Computed values

When In2AlSb3 (No. 119) is calculated with MS2, the computed smallest direct gap is 0.663 eV.

We ran HSE06@PBE on HfPtS4 (No. 10) (-1.5% uniaxial strain along [001]) and found that its computed smallest direct gap is 1.726 eV.

We ran HSE06@PBE on In2GaAlN4 (Cm) and found that its computed smallest direct gap is 1.771 eV.

In experiments on KLaTiO4 (P4/nmm) at ambient pressure, the band gap is 4.09 eV (powder). When layered perovskite KLaTiO4 (at 5 GPa) is calculated with B3LYP, the computed smallest direct gap is 4.584 eV.

We ran LDA on Cd3Mg4O7 (No. 44) (+1% uniaxial strain along [010], other dimensions held) and found that its computed smallest direct gap is 1.073 eV.

When Sb2STe2 (No. 160) (+1.5% biaxial strain in the (0001) plane) is calculated with LDA, the computed smallest direct gap is 0.366 eV.

We ran revPBE+D3(BJ) on MgZnHg6SeSTe6 (R3m) (+0.75% biaxial strain in the (0001) plane) (remark: doubtful: the gap is so narrow that the bands may be crossed or inverted) and found that its computed smallest direct gap is 0.072 eV.

When diamond-cubic Ge (Fd-3m) is calculated with LDA, the computed smallest direct gap is 0.302 eV.

When ZrSnO4 (No. 164) (-1.5% biaxial strain in the (0001) plane) is calculated with GW (G₀W₀@PBE), the computed smallest direct gap is 4.075 eV.

In experiments on unstrained LaGaO3 (Pnma), the band gap is 4.4 eV. We ran PBE+D3 on LaGaO3 (Imma) (+0.75% uniaxial strain along [001]) and found that its computed smallest direct gap is 3.242 eV.

When HfGe2SiO8 (No. 65) (+1.2% uniaxial strain along [010]) is calculated with PBEsol, the computed smallest direct gap is 2.256 eV.

In the lab, unstrained InSbSe3 (Pnma) shows a band gap of 0.92 eV (optical measurement). We ran mBJ on InSbSe3 (R3m) (-0.75% biaxial strain in the (0001) plane) and found that its computed smallest direct gap is 0.945 eV.

We ran LDA on InAlO3 (No. 194) (-1% biaxial strain in the (10-10) plane) and found that its computed smallest direct gap is 2.888 eV.

When ScGa2AlN4 (No. 156) (at 8 GPa) is calculated with GW (G₀W₀@PBE), the computed smallest direct gap is 3.766 eV.

When a sheet of HfZrSe4 is calculated with optB88-vdW, the computed smallest direct gap is 0.566 eV.

When unstrained AlSb (F-43m) is measured, the smallest direct gap is 2.39 eV (extrapolated to 0 K). When wurtzite AlSb (No. 186) (+1.5% shear strain between [11-20] and [0001]) is calculated with PBE, the computed smallest direct gap is 0.919 eV.

Measurements on unstrained CuBr (F-43m) find a band gap of 2.94 eV (298 K). When CuBr (No. 129) (on the lattice of CuI) is calculated with LDA, the computed smallest direct gap is 0.934 eV.

In the lab, CdTe (P63mc) shows a band gap of 1.47 eV (film, UV-Vis absorption). We ran HSE06@PBE on hexagonal CdTe (No. 186) (+1.6% biaxial strain in the (0001) plane) and found that its computed smallest direct gap is 1.459 eV.

When MgZnSSe (No. 156) (-0.8% uniaxial strain along [0001]) is calculated with PBEsol+SOC, the computed smallest direct gap is 1.754 eV.

When GeO2 (rutile, P42/mnm) is measured, the band gap is 4.68 eV (10 K, optical absorption). When β-quartz GeO2 (No. 180) is calculated with PBE, the computed smallest direct gap is 2.594 eV.

We ran GW (G₀W₀@PBE) on TiSnS4 (No. 164) (+1.6% biaxial strain in the (0001) plane, other dimensions held) and found that its computed smallest direct gap is 1.530 eV.

We ran r2SCAN on a freestanding sheet of ordered Sn0.5Ge0.5S (+1.5% uniaxial strain in its plane, at right angles to a shortest lattice vector) and found that its computed smallest direct gap is 1.729 eV.

We ran HSE06@PBE on Cd2MgS3 (No. 156) (+3.6% biaxial strain in the (0001) plane) and found that its computed smallest direct gap is 2.330 eV.

We ran r2SCAN on KLaTi2O6 (Pmm2) and found that its computed smallest direct gap is 2.643 eV.

We ran PBE0@PBE on GeBiSb3Te7 (No. 156) (+1.5% biaxial strain in the (0001) plane) (remark: doubtful: the step to a band edge, which was taken from another method's bands, may not hold here) and found that its computed smallest direct gap is 0.709 eV.

Experimentally, unstrained SiO2 (P42/mnm) has an optical gap of 8.75 eV (single crystal, 290 K, optical absorption threshold). We ran HSE06@PBE on α-quartz SiO2 (+2.25% biaxial strain in the (0001) plane) and found that its computed smallest direct gap is 7.865 eV.

We ran PBE+D3(BJ) on ZnSnO2 (No. 99) and found that its computed smallest direct gap is 1.781 eV.

When ordered Mg0.75Zn0.25O (No. 65) is calculated with PBE+D3, the computed smallest direct gap is 3.408 eV.

We ran AM05 on Sr2TiSnO6 (I4/m) and found that its computed smallest direct gap is 3.005 eV.

When a freestanding sheet of ordered In0.5Ga0.5S (+0.5% uniaxial strain along a shortest lattice vector) is calculated with PBE0@PBE, the computed smallest direct gap is 3.449 eV.

When CdSnPSb (No. 160) (on the lattice of PbSnPSb) is calculated with PBE+D3(BJ), the computed smallest direct gap is 0.572 eV.

When SnPb3Br8 (No. 187) is calculated with rev-vdW-DF2, the computed smallest direct gap is 2.571 eV.